Calculated properties

## Nb3MoMn8Sn4 (Pm-3m), (211) surface
r2SCAN results
surface energy: 1.50 J/m2

## Mn$_2$GeWO$_6$ (R3)
r²SCAN+U results
bulk modulus: 210 GPa

## YMn3AlGe (P-6m2)
r2SCAN results
bulk modulus: 77 GPa

## Sn$_3$Hf (Pmmm)
r2SCAN results
density: 8.58 g/cm³
energy above competing phases: 42 meV/atom
cohesive energy: 4.19 eV/atom
states at Fermi level: 0.31 per eV per atom

## ScAlZrSe5 (C2/m)
r²SCAN+rVV10 results
volume: 25.2 Å³/atom

## SnMnAg$_2$Te$_4$ (I$\bar{4}$2m)
HSE06 results
calculated least direct gap: 0.77 eV

## Mn2Ir (Cmcm)
r2SCAN results
lead of parallel spins over the best other order: -331 meV per magnetic atom

## CuNiMn$_2$ (I4/mmm)
OFR2 results
density: 8.28 g/cm³
states at Fermi level: 0.39 per eV per atom

## CaMnO(SeO3) (Pnma)
r²SCAN+U results
volume: 14.6 Å³/atom

## Mn$_3$YO$_5$ (P3m1)
r2SCAN results
remark: the magnetic order is undecided
largest atomic moment: 3.91 μB
magnetisation: 0.00 T

## Os$_3$Ce$_4$ (C2/m)
r2SCAN results
volume: 22.1 Å³/atom

## LiP (P2$_1$/c)
r2SCAN results
density: 2.01 g/cm³
energy above competing phases: -8 meV/atom
cohesive energy: 3.09 eV/atom
experimental value: density = 2.022 g/cm³ (LiAs type, single crystal, X-ray density, X-ray diffraction)

## Cu$_4$BiO$_3$ (P2$_1$/c)
r²SCAN+rVV10 results
net moment: 0.00 μB/atom

## BiAsS$_3$ (P2$_1$/m)
r²SCAN+rVV10 results
density: 5.20 g/cm³
energy above competing phases: 51 meV/atom
cohesive energy: 3.23 eV/atom

## CrNi$_2$CuO$_6$ (P1)
r²SCAN+U results
remark: the magnetic order is undecided
largest atomic moment: 1.67 μB
magnetisation: 0.05 T
size of the spin polarisation at Fermi level: 75 %

## AlGaAg$_2$Te$_4$ (I$\bar{4}$)
r²SCAN+rVV10 results
energy of formation: -0.35 eV/atom

## CrGeV$_2$O$_6$ (R3)
r²SCAN+rVV10 results
volume: 9.8 Å³/atom

## FeCsO$_2$ (C2/c)
r²SCAN+U results
largest atomic moment: 3.63 μB
magnetisation: 0.00 T
lead of parallel spins over the best other order: -176 meV per magnetic atom
experimental value: FeCsO2 (Pbca): ordered moment = 3.9 μB (for Fe, neutron powder diffraction)

## Ga$_4$CrGe (P222$_1$)
r2SCAN results
largest atomic moment: 1.36 μB
magnetisation: 0.00 T
size of the spin polarisation at Fermi level: 5 %

## Y2PtAs2 (P63/mmc)
r2SCAN results
energy of formation: -1.54 eV/atom

## MgCu$_4$O$_3$ (P2)
r2SCAN results
volume: 12.7 Å³/atom

## Ta$_2$NiO$_6$ (P4$_2$/mnm)
r2SCAN results
energy of formation: -2.69 eV/atom

## CdHgRh (Pmmm)
r²SCAN+rVV10 results
shear modulus: 46 GPa
Young's modulus: 122 GPa

## Ni9Ge (P4/m), (100) surface
r2SCAN results
work function: 4.72 eV

## Be$_9$BO$_9$N (0 1 0) (Cm)
r2SCAN results
surface energy: 1.68 J/m2

## InRuAs$_2$ (P2$_1$/c)
r²SCAN+rVV10 results
volume: 19.1 Å³/atom

## FeLuC (P4$_2$/mmc), double counting: fixed, bands: r2scan, kelvin: 600
r²SCAN+DMFT at 600 K with a fixed double counting results
magnetic ions' share of the states at the poorer edge of the gap by DMFT, taken as 0 if there is no gap or a wide band sets it: 0.00 %

## AlMn$_4$Ti$_5$ (P4/mmm), double counting: fixed, bands: r2scan, kelvin: 600
r²SCAN+DMFT at 600 K with a fixed double counting results
magnetic ions' share of the states at the poorer edge of the gap by DMFT, taken as 0 if there is no gap or a wide band sets it: 0.00 %

## Ta$_3$ZrScC$_5$ (1 1 0) (I4mm)
r2SCAN results
work function: 3.57 eV

## Cd4AlPTe4 (I-4)
r²SCAN+rVV10 results
density: 5.36 g/cm³
energy above competing phases: 106 meV/atom
cohesive energy: 2.72 eV/atom

## AlPtHfLi (2 1 0) (F$\bar{4}$3m)
r2SCAN results
surface energy: 1.44 J/m2

## ordered In$_{0.5}$Ga$_{1.5}$S$_3$ (P$\bar{3}$1m)
r²SCAN+rVV10 results
volume: 21.6 Å³/atom